Simulation summary

When sinoite (disilicon dinitride oxide) (-0.8% biaxial strain in the (001) plane) is calculated with PBEsol+D3(BJ), the calculated minimum direct band gap is 5.227 eV. We ran SevenNet-0 (machine-learned potential) on AuInSeTe (R3m, #160) and found that its softest optical mode frequency at q = 0 (negative if unstable) is 18.44 1/cm. When LT-TiPtGe (+1% biaxial strain in the (111) plane) is calculated with PET-MAD-S 1.6 (machine-learned potential) (remark: without LO-TO splitting), the maximum zone-center phonon frequency (no LO-TO splitting) is 249 1/cm. When molybdenum diselenide (MoSe2) (P21/m, #11) is calculated with LAK, the calculated energy gap is 0.00 eV. In the lab, MoSe2 (P63/mmc) shows a band gap of 1.1 eV (indirect). When Zr2TiN3 (P-3m1, #164) (-1% biaxial strain in the (0001) plane) is calculated with MACE-MPA-0 (machine-learned potential), the total energy per atom referenced to zero strain is 3.040 meV per atom and the mean in-plane normal stress in the tension-positive convention is -4.311 GPa. When TaNi3GeSi3 (Pm, #6) is calculated with MACE-MPA-0 (machine-learned potential) (remark: doubtful: it relaxed to a cell whose proportions differ from the given one's by over 8%; without LO-TO splitting), the maximum zone-center phonon frequency (no LO-TO splitting) is 365 1/cm. When lanthanum phosphate (LaPO4) (I41/amd, #141) is calculated with SevenNet-l3i5 (machine-learned potential), the formation energy per atom is -3.03 eV per atom. As measured, LaPO4 (P21/c) has a formation enthalpy of -1994 kJ/mol (powder, 298 K, oxide melt solution calorimetry). When indium (In) (Cmme, #67) (at 1 GPa) is calculated with vdW-DF2, the near-Fermi-level density of states (DOS, window half-width ≈ 0.4 eV) is 0.602 states/eV per atom and the ΔH relative to Pm-3m is -48.47 meV per atom. We ran GGA-PBEsol on Ta3WSi8 (Immm, #71) (remark: doubtful: it includes the strain energy of another functional's geometry) and found that its formation energy per atom is -0.49 eV per atom. We ran SevenNet-0 (machine-learned potential) on GdLaAg4Sn4 (P4mm, #99) (+2% biaxial strain in the (110) plane) and found that its average volume per atom is 25.1 Å³ per atom. When ordered Sn0.5Ge0.5C (Cm, #8) is calculated with r²SCAN, the average volume per atom is 13.9 Å³ per atom. We ran PBE+rVV10L on L12 La3In (Pm-3m) and found that its near-Fermi-level density of states (DOS, window half-width ≈ 0.2 eV) is 1.429 states/eV per atom and its Fermi-surface average of vF is 2.931 10⁵ m/s. When Nb3Co3GeSi2 (P-6) is calculated with SevenNet-l3i5 (machine-learned potential), the formation energy per atom is -0.59 eV per atom. We ran GGA-PBEsol on CoPdNi2 (C2/m, #12) (+2% uniaxial strain along [100]) and found that its calculated energy gap is 0.00 eV. When BaPbO2 (Pma2, #28) (+3% uniaxial strain along [100], other dimensions held) is calculated with HSE06@PBE, the calculated energy gap is 2.46 eV. We ran LDA on HgCdSb (F-43m, #216) (on the lattice of AgCdSb) and found that its calculated energy gap is 0.00 eV. When Hg6S3Se2Te (P3m1, #156) is calculated with Stillinger-Weber (force field), the average volume per atom is 27.3 Å³ per atom. We ran PET-OMAD-S (machine-learned potential) on Lu4PtAuAg2 (R-3m, #166) and found that its Hill shear modulus is 34.57 GPa, its Hill-averaged Young's modulus is 92.67 GPa, its elastic tensor component C11 is 146.0 GPa, its elastic tensor component C12 is 74.84 GPa, its elastic tensor component C13 is 69.29 GPa and its elastic tensor component C33 is 152.9 GPa. When Al3P2As (P3m1, #156) is calculated with MACE-MPA-0 (machine-learned potential), the Hill shear modulus is 41.08 GPa, the Hill-averaged Young's modulus is 107.4 GPa, the elastic tensor component C11 is 157.2 GPa, the elastic tensor component C12 is 64.90 GPa, the elastic tensor component C13 is 55.10 GPa and the elastic tensor component C33 is 169.1 GPa. We ran GGA-PBE on ordered Ta0.5Nb0.5O2 (P21/c, #14) and found that its calculated energy gap is 0.00 eV. When CdZn2SSe2 (Cm, #8) (+1% uniaxial strain along [100], other dimensions held) is calculated with Stillinger-Weber (force field), the total energy per atom referenced to zero strain is 0.893 meV per atom and the uniaxial stress σ (positive in tension) is 1.224 GPa. When ordered GaP0.5As0.5 (Pmn21, #31) (+1% biaxial strain in the (001) plane) is calculated with GFN1-xTB (tight binding), the total energy per atom referenced to zero strain is 1.242 meV per atom and the mean in-plane normal stress in the tension-positive convention is 0.861 GPa. When aluminum antimonide (AlSb) (Cmcm, #63) (+3% uniaxial strain along [010], other dimensions held) is calculated with revPBE (remark: doubtful), the total energy per atom referenced to zero strain is 1.404 meV per atom. When CaMg2Bi2 (P-3m1, #164) (+1% uniaxial strain along [1-100]) is calculated with GGA-PBEsol, the lattice parameter a is 4.767 Å, the length of lattice vector c is 7.574 Å, the mass density is 5.681 g cm⁻³, the mean nearest-neighbour (NN) spacing is 2.991 Å, the distance from magnesium to the closest atom in its first coordination shell is 2.920 Å and the longest Mg bond length in the first coordination shell is 2.972 Å. In experiments on unstrained CaMg2Bi2 (Al2CaSi2 type, P-3m1), the density is 5.8 g/cm³ (direct density measurement). In experiments on unstrained CaMg2Bi2 (P-3m1), a = 4.724, c = 7.651 Å (173 K, diffraction).